{"formula": "Rb2CaMgSb2", "sg": "P-4m2", "xc": "HSE06", "calculated minimum direct band gap [eV]": 1.816}
{"formula": "tetragonal lead(II) oxide", "case": "+3% biaxial (110) strain at constant perpendicular cell length", "xc": "B3PW91", "calculated minimum direct band gap [eV]": 3.423, "measured": "unstrained PbO (P4/nmm): smallest direct gap = 2.84 eV (300 K, optical absorption)"}
{"formula": "Ga₇P₄As₂Sb", "sg": "R3m", "xc": "HSE06", "calculated minimum direct band gap [eV]": 0.572, "harmonic mean of the directional hole effective masses [m_0]": 0.212}
{"formula": "lead metatantalate (PbTa₂O₆)", "sg": "C2/m", "xc": "LDA+U", "calculated minimum direct band gap [eV]": 3.056}
{"formula": "AlSc₃N₄", "sg": "Pm3̄m", "case": "pressurized to 5 GPa", "xc": "HSE06", "calculated minimum direct band gap [eV]": 1.383}
{"formula": "AlSb", "sg": "P42/mnm", "xc": "HSE06", "calculated minimum direct band gap [eV]": 1.573, "measured": "AlSb (sphalerite, F-43m): smallest direct gap = 2.38 eV"}
{"formula": "ScIn4N5", "sg": "I4/m", "xc": "HSE06", "calculated minimum direct band gap [eV]": 2.373}
{"formula": "NaB₂NbO₆", "sg": "R3̄", "xc": "DD-r²SCANH", "calculated minimum direct band gap [eV]": 6.550}
{"formula": "RhAsSe", "sg": "P2₁3", "xc": "r²SCAN+rVV10", "calculated minimum direct band gap [eV]": 1.555}
{"formula": "Cs2KInBr4", "sg": "P2/m", "case": "at 4.5 GPa", "xc": "r²SCAN", "calculated minimum direct band gap [eV]": 3.200}
{"formula": "AlIrS", "sg": "Pmn2₁", "xc": "r²SCAN", "calculated minimum direct band gap [eV]": 1.082}
{"formula": "Sc₄N₂O₃", "sg": "C2/m", "xc": "vdW-DF-cx", "calculated minimum direct band gap [eV]": 2.039}
{"formula": "Al₄InSbAs₄", "sg": "R3m", "case": "(112̄0) biaxial strain, ε = +1%", "xc": "HSEsol+SOC", "calculated minimum direct band gap [eV]": 1.058, "strain energy [meV/atom]": 2.225, "direction-averaged in-plane stress σ_ip (positive for tension) [GPa]": 1.428}
{"formula": "CdBaOPo", "sg": "P6₃mc", "case": "+2.25% biaxial (101̄0) strain at constant perpendicular cell length", "xc": "r²SCAN", "calculated minimum direct band gap [eV]": 1.051}
{"formula": "CaGe₂Te₃", "sg": "Immm", "xc": "HSE06", "calculated minimum direct band gap [eV]": 1.146}
{"formula": "In2Al4P5As", "sg": "P3m1", "xc": "r²SCAN", "calculated minimum direct band gap [eV]": 2.257}